formula & space group & observed & functional & remark & volume [Å³ per atom] \\
\hline
LaYO3 & C2/m & - & DFT-PBEsol & - & 14.7 \\
BiCu$_{2}$Sn & P$\bar{6}$m2 & - & DFT-PBEsol & - & 19.7 \\
Bi$_{2}$Se$_{3}$ & Pnma & volume = 28.11 Å³/atom (diffraction) & PET-OMat-S (machine-learned potential) & - & 30.3 \\
ordered Si$_{0.5}$Ge$_{0.5}$ & Fm$\bar{3}$m & - & DFT-PBE & - & 17.9 \\
Ir2AlSi2 & P-3m1 & - & DFT-PBEsol & - & 14.7 \\
Ir$_{2}$MoRuSi$_{8}$ & P2/m & - & PET-OMAD-S (machine-learned potential) & doubtful: it relaxed to a cell whose proportions differ from the given one's by over 8% & 14.6 \\
Ga2Te5 & I4/m & - & DFT-r2SCAN & - & 32.7 \\
As$_{4}$CaNi$_{4}$Sr & C2/m & - & DFT-PBEsol & - & 16.6 \\
BCsNa$_{2}$O$_{3}$ & Pmmn & volume = 14.52 Å³/atom (diffraction) & MACE-MPA-0 (machine-learned potential) & - & 15.2 \\
Mg$_{3}$N$_{8}$Si$_{4}$Zn & P1 & - & BLYP & - & 11.1 \\
ordered K$_{0.5}$Na$_{2.5}$Sb & P3m1 & - & DFT-r2SCAN & - & 31.3 \\
Al$_{2}$CO & P$\bar{6}$m2 & - & CHGNet 0.3.0 (machine-learned potential) & - & 10.7 \\